| Formula | Space group | System | Method | Remark | Magnetic moment [μB/atom] | experiment |
|---|---|---|---|---|---|---|
| Cr$_4$TiVC$_4$ | C2/m | with the lattice vectors of Cr$_4$HfVC$_4$ | GGA-PBE | - | 0.33 | - |
| MnTe | P63/mmc | +1.5% shear strain between [0001] and [1-100] | GGA-PBEsol | - | 0.00 | - |
| AlVO$_2$Se$_2$ | Cmmm | - | GGA-PBEsol | - | 0.22 | - |
| BaFe2S4 | P6322 | +2% uniaxial strain along [11-20] | PBEsol+U | - | 0.00 | - |
| NbZrTi$_2$O$_8$ | Imm2 | - | GGA-PBE | - | 0.07 | - |
| MnPTe$_3$ | - | sheet, biaxial in-plane strain ε = +3% | HSE | - | 0.20 | - |
| Pb$_2$SbVO$_6$ | P4/mmm | - | r²SCAN | - | 0.18 | - |
| BaSrRu$_2$O$_6$ | Amm2 | +1% uniaxial deformation along [100] | GGA-PBE | - | 0.04 | - |
| CrFeGa$_2$ | P4/mmm | - | GGA-PBE | - | 0.00 | - |
| Re4Se5Te3 | #156 | cell parameters taken from W4Se5Te3 | PBE+D3(BJ) | doubtful | 0.07 | - |
| CoPtNi | P3m1 | - | LDA | - | 0.87 | - |
| VO$_2$ | I4/m | pressurized to 15 GPa | HSE03 | - | 0.33 | - |
| PbRuO$_3$ | Pm$\bar{3}$m | - | r²SCAN | - | 0.43 | - |
| Sc2V2GeSi | P4mm | -1% uniaxial strain along [100] | GGA-PBEsol | - | 0.12 | - |
| FeCoPt2 | Cmmm | +1.5% shear strain between [001] and [010] | r²SCAN | - | 1.52 | - |
| Co2NiAgAl4 | Pmmm | -0.5% uniaxial strain along [100] | GGA-PBE | - | 0.14 | - |
| B27 FeB | - | - | GGA-PBE | - | 0.58 | saturation moment per atom = 0.56 μB (FeB type, bulk magnetic measurements) |
| CeRuPO | P4/nmm | - | GGA-PBE | - | 0.25 | saturation moment per atom = 0.3 μB (tetragonal ZrCuSiAs type, single crystal, in a saturating field, in the basal plane, magnetization) |
| BiCoO$_2$S | Pmm2 | - | rev-vdW-DF2 | - | 0.00 | - |
| Fe2S2O9 | Fdd2 | - | r²SCAN | - | 0.00 | - |
| β-Co | - | - | r²SCAN | - | 1.84 | saturation moment per atom = 1.7 μB (close-packed cubic) |
| stannite-type Cu$_2$FeGeSe$_4$ | - | - | r²SCAN | - | 0.00 | - |
| W$_2$TiVO$_8$ | Immm | -2.4% equibiaxial strain in (001) | GGA-PBE | not the ground state | 0.18 | - |
| D022-ordered Ni$_3$Cr | - | - | GGA-PBEsol | not the ground state | 0.29 | - |
| Mn3SeO6 | R3 | - | GGA-PBEsol | - | 0.70 | - |
| Mn$_3$Ni$_2$AgP$_3$ | Amm2 | (001) biaxial strain, ε$_∥$ = +1.6%, ε$_⊥$ = 0 | LDA | - | 0.73 | - |
| CoNi$_2$Cu$_3$ | Cm | - | r²SCAN | - | 0.42 | - |
| tetrataenite (NiFe) | - | +1% equibiaxial strain in (001) | WC | - | 1.64 | unstrained NiFe (alloy, Fm-3m): saturation moment per atom = 1.64 μB (magnetic induction) |
| Pb2TiCrO6 | P4/mmm | - | TPSS | - | 0.20 | - |
| BaNiZn | Pnma | - | GGA-PBE | - | 0.00 | - |
| PdCrO$_2$ | C2/m | -1.5% uniaxial deformation along [010] | HSE03 | - | 0.00 | - |
| Mn$_3$Fe$_4$Co | C2/m | - | GGA-PBEsol | - | 1.70 | - |